First-principles data

| crystal | symmetry | theory | remark | theoretical band gap E<sub>g</sub> [eV] | lab value |
|---|---|---|---|---|---|
| Nd<sub>5</sub>AgTe<sub>4</sub> | I4/m | HSE06 hybrid DFT | 4f levels left out | 0.00 | - |
| NdMnO<sub>4</sub> | P2<sub>1</sub>/c | HSE06 hybrid DFT | 4f levels left out | 2.98 | - |
| Bi<sub>2</sub>In<sub>4</sub>S<sub>9</sub> | P2<sub>1</sub>/m | DD-RSH-CAM with spin-orbit coupling | - | 2.37 | - |
| Mg<sub>2</sub>CdSeS<sub>2</sub> | Cmc2<sub>1</sub> | an optimally tuned hybrid with spin-orbit coupling | - | 4.22 | - |
| K<sub>2</sub>Ti<sub>4</sub>O<sub>9</sub> | C2/m | HSE06 hybrid DFT | - | 4.92 | band gap 3.54 eV (optical absorption edge) |
| SrCu2Sb2 | P4/nmm | HSE06 with spin-orbit coupling | - | 0.00 | band gap 0 eV (a metal, no gap) |
| Sr<sub>23</sub>PbNb<sub>4</sub>O<sub>32</sub> | Cm | HSE06 hybrid DFT | - | 1.13 | - |
| Sc<sub>3</sub>Zr<sub>2</sub>In<sub>3</sub> | P6<sub>3</sub>/mcm | r2SCAN meta-GGA | - | 0.00 | - |
| La<sub>2</sub>ReO<sub>5</sub> | I4/m | HSE06 hybrid DFT | - | 2.16 | - |
| B3 BeS | - | HSE06 hybrid DFT | - | 4.07 | band gap 5.5 eV |
| MgBe<sub>2</sub>As<sub>2</sub> | P-3m1 | QSGW | - | 1.65 | - |
| Nd<sub>3</sub>FeO<sub>6</sub> | Cmc2<sub>1</sub> | HSE06 hybrid DFT | 4f levels left out | 4.28 | - |
| α-Mg<sub>2</sub>V<sub>2</sub>O<sub>7</sub> | - | DD-RSH-CAM | - | 6.67 | - |
| SrSn<sub>3</sub> | R-3m | GGA-PBEsol | - | 0.00 | - |
| Tl4ThTe4 | C2/m | HSE06 hybrid DFT | - | 1.75 | - |
| Na<sub>2</sub>AgAl<sub>3</sub>(P<sub>2</sub>S<sub>6</sub>)<sub>3</sub> | C2 | r2SCAN+rVV10 | - | 2.49 | - |
| Li<sub>4</sub>Ca<sub>3</sub>P<sub>4</sub> | Immm | HSE06 hybrid DFT | - | 0.57 | - |
| KZnScTe3 | Cmcm | r2SCAN+rVV10 | - | 1.20 | - |
| Ag<sub>3</sub>Hg<sub>2</sub>Ga<sub>3</sub>Te<sub>8</sub> | P-4 | HSE06 hybrid DFT | - | 0.81 | - |
| SrGa<sub>2</sub>Br<sub>6</sub> | R3 | HSE06 hybrid DFT | - | 4.22 | - |
| Sr3Ga4O9 | P-1 | DD-RSH-CAM with spin-orbit coupling | - | 6.65 | - |
| Ca<sub>2</sub>Cd<sub>2</sub>P<sub>3</sub> | C2/m | DD-RSH-CAM with spin-orbit coupling | - | 1.22 | - |
| zavaritskite (BiOF) | - | r2SCAN meta-GGA | - | 3.77 | optical gap 3.67 eV (from a Tauc plot for an indirect gap, at an unstated temperature, by diffuse reflectance, on a powder) |
| Cd5TeS4 | I-4m2 | HSE06 hybrid DFT | - | 1.32 | CdS0.8Te0.2 (alloy): optical gap 2.0 eV (film, direct allowed transition, Tauc plot) |